| crystal | space group | case | theory | result | observed |
|---|---|---|---|---|---|
| O3 Ti1 Zn1 (010) surface | No. 33 | film thickness 10.2 Å | DFT-r2SCAN | electron affinity 3.93 eV | - |
| Al1 Ta1 (112̄0) surface | No. 166 | film thickness 4.4 Å | DFT-PBE | density of states within about 0.2 eV of the Fermi level 0.827 states/eV per atom | - |
| Ni1 Si4 Ti1 Zr2 | No. 6 | - | WC | density of states within about 0.4 eV of the Fermi level 0.519 states/eV per atom | - |
| Bi8O8Te3Se | C2/m | - | DFT-PBEsol | volume 19.5 Å³ per atom | - |
| V1 W2 | - | (001)-oriented film, ~13 Å thick ({110} of the parent cubic lattice), outermost W replaced by Cr | WC | density of states within about 0.2 eV of the Fermi level 0.891 states/eV per atom | - |
| H2 Na1 O2 Rb1 | No. 6 | N atom occupying an O lattice site (6-fold site), 1 in every 12 substituted | DFT-PBEsol | net spin moment of the cell 1 μB | - |
| Li4C2SO5 | C2 | - | DFT-PBEsol | formation energy -1.70 eV per atom | - |
| ordered MgS₀.₃₇₅Se₀.₆₂₅ | No. 160 | - | DFT (LDA) | computed widest gap near the Fermi level 2.582 eV; computed gap between filled and empty levels 2.582 eV | - |
| ordered Mg₀.₅Zn₀.₅O (112̄0) surface | No. 156 | film thickness 4.9 Å | DFT-HSE06 | computed band gap 3.76 eV | Mg0.5Zn0.5O (alloy, P63mc): band gap 4.5 eV (film) |
| C54 TiSi2 | Fddd | (100) surface, 7.2 Å film | DFT-PBEsol | work function 3.92 eV | TiSi2 (Fddd): work function 4.1 eV |
| S1 Te1 W1 | No. 12 | isolated sheet, 1 monolayer | DFT-PBE | ionization potential 4.75 eV | - |
| Pd2 Sb2 Se1 Te1 | No. 4 | - | PET-MAD-S 1.6 (machine-learned potential) | shear modulus (Hill average) 29.61 GPa; Young's modulus (Hill average) 78.56 GPa; highest zone-centre vibration of the computed cell 185.1 cm⁻¹; energy of mixing from PdSbSe and PdSbTe in the P213 structure 11.47 meV/atom; Poisson's ratio (Hill average) 0.327; longitudinal speed of sound in a polycrystal 3.797 km/s | - |